With DFT (r2SCAN), we obtain for MgHgZn4Te6 (P3m1) an electron effective mass of 0.10 electron masses.
Calculations on Sr<sub>3</sub>CaO (Pm-3m, cubic) with PET-OMat-S (machine-learned potential) (remark: without LO-TO splitting) yield a highest zone-center phonon of 169 cm⁻¹.
Calculations on SnMo<sub>2</sub>S<sub>5</sub>Te (P3m1, trigonal) with rev-vdW-DF2 yield a volume of 20.4 Å³ per atom.
With DFT (r2SCAN), we obtain for Fe<sub>5</sub>Co<sub>2</sub>Ni<sub>5</sub> (C2/m, monoclinic) ([010]–[001] shear strain: +3.38%) a mean distance to the nearest neighbour of 2.425 Å, a shortest distance from Co to its first shell of neighbours of 2.399 Å and a longest distance from Co to its first shell of neighbours of 2.608 Å.
Calculations on YHfCoGe<sub>2</sub> (I-4m2, tetragonal) with DFT (LDA) yield a density of states within about 0.2 eV of the Fermi level of 0.733 states/eV per atom and a largest spin moment on one atom of 0.000 μB.
Calculations on TaNbCo3Al3 (P4mm) (+2% biaxial strain in the (001) plane) with MACE-MPA-0 (machine-learned potential) yield a volume of 14.1 Å³ per atom.
With hybrid DFT (HSE06), we obtain for a sheet of ScTeCl a computed band gap of 1.91 eV.
Calculations on PdCrTe<sub>4</sub> (P2/m, monoclinic) with rev-vdW-DF2 yield a density of states within about 0.2 eV of the Fermi level of 0.438 states/eV per atom, a spin polarisation near the Fermi level of 17.30 % and a largest spin moment on one atom of 2.772 μB.
Calculations on RhAgPtAl<sub>5</sub> (P3m1, trigonal) with MACE-MPA-0 (machine-learned potential) yield an elastic constant C11 of 135.9 GPa, an elastic constant C12 of 153.5 GPa, an elastic constant C13 of 62.78 GPa, an elastic constant C33 of 190.9 GPa and an elastic constant C44 of -89.51 GPa.
With SOGGA, we obtain for Hf<sub>2</sub>Au<sub>4</sub>Cd<sub>3</sub> (P-3m1, trigonal) a density of states within about 0.2 eV of the Fermi level of 0.404 states/eV per atom.
Calculations on Sr<sub>2</sub>NiO<sub>3</sub>Br (P4/nmm, tetragonal) with DFT-PBEsol yield a formation energy of -2.06 eV per atom.
With DFT (LDA), we obtain for ordered GeSe<sub>0.25</sub>Te<sub>0.75</sub> (Pm, monoclinic) a volume of 24.5 Å³ per atom.
With HSE06+BSE, we obtain for KCN (Cc, monoclinic) (external pressure of 1.5 GPa) a binding energy of the lowest direct exciton of 2.637 eV, an energy of the lowest bright exciton of 4.109 eV, a reflectance at 589 nm of 5.394 % and a refractive index at 589 nm of 1.605. Experimentally, KCN (cubic, Fm-3m) at ambient pressure has a refractive index of 1.41 (at 589 nm).
With HSE12, we obtain for ordered Ta<sub>0.5</sub>Nb<sub>0.5</sub>Rh<sub>3</sub> (P4/mmm, tetragonal) ((001) plane strained biaxially by -4.5%) a computed band gap of 0.00 eV.
Calculations on Rh8AgAu (P2/m) with HSE03 yield a density of states within about 0.2 eV of the Fermi level of 0.915 states/eV per atom.
Calculations on BaInP (P63/mmc) with DFT (LDA) yield a formation energy of -0.62 eV per atom.
Calculations on Mo<sub>4</sub>Ru<sub>6</sub>CoNi (Cm, monoclinic) with HISS yield a density of states within about 0.4 eV of the Fermi level of 0.679 states/eV per atom.
Calculations on CdIn<sub>4</sub>Sb<sub>4</sub>S (R3m, rhombohedral) with PET-OMat-S (machine-learned potential) yield an elastic constant C44 of 13.72 GPa, a Poisson's ratio (Hill average) of 0.323, a longitudinal speed of sound in a polycrystal of 3.394 km/s, a transverse speed of sound in a polycrystal of 1.736 km/s and an elastic Debye temperature of 177.6 K.
Calculations on PtAuPb<sub>2</sub> (P-3m1, trigonal) with MS2 yield a density of states within about 0.2 eV of the Fermi level of 0.451 states/eV per atom and a mean Fermi velocity of 8.442 10⁵ m/s.
With hybrid DFT (HSE06), we obtain for Ga (Im-3m, cubic) a computed band gap of 0.00 eV. Measurements on Ga (Cmce) find a band gap of 0 eV (a metal, no gap).
Calculations on CrV2S4 (P-1) with DFT (r2SCAN) (remark: doubtful: it includes the strain energy of another functional's geometry) yield a formation energy of -1.13 eV per atom.
Calculations on ordered Mg<sub>0.5</sub>Cd<sub>0.5</sub>Cl (R-3m, rhombohedral) with optB86b-vdW yield a computed band gap of 0.17 eV.
With optB88-vdW, we obtain for kotulskite (PdTe) a volume of 22.9 Å³ per atom. In the lab, it shows a volume of 21.17 Å³/atom (diffraction).
With DFT-PBEsol, we obtain for Mg3MnN2O (P4/mmm) a magnetic moment of 0.39 μB per atom.
Calculations on YIn<sub>2</sub>Ga<sub>2</sub>N<sub>5</sub> (Immm, orthorhombic) with DFT (r2SCAN) yield an electron effective mass of 0.13 electron masses.
Calculations on V4InC2As (P-6m2) with DFT-PBEsol yield a lowest optical phonon at the zone centre (negative if imaginary) of 79.56 cm⁻¹.
With r2SCAN+D3(BJ), we obtain for Sn5S4Se6 (C2/m) a volume of 25.0 Å³ per atom.
With GW (G0W0@r2SCAN), we obtain for tetragonal AgCdHgBSe4 (I-4, no. 82) (+3% uniaxial strain along [100], other dimensions held) a computed band gap of 0.64 eV.
With hybrid DFT (HSE06), we obtain for CrPt12Zn3 (P4/mmm) (-0.5% biaxial strain in the (001) plane) a magnetic moment of 0.15 μB per atom.
Calculations on ScInPbCl<sub>6</sub> (P312, trigonal) with DFT-PBEsol yield a volume of 30.6 Å³ per atom.
With DFT (r2SCAN), we obtain for TlHF2 (P63/mmc) a bulk modulus of 25 GPa.
Calculations on Pb<sub>2</sub>CSn (Ama2, orthorhombic) (+1.5% biaxial (001) strain at constant perpendicular cell length) with PET-OMAD-S (machine-learned potential) yield an energy relative to the unstrained cell of 3.264 meV/atom and a mean in-plane stress, positive in tension of 1.269 GPa.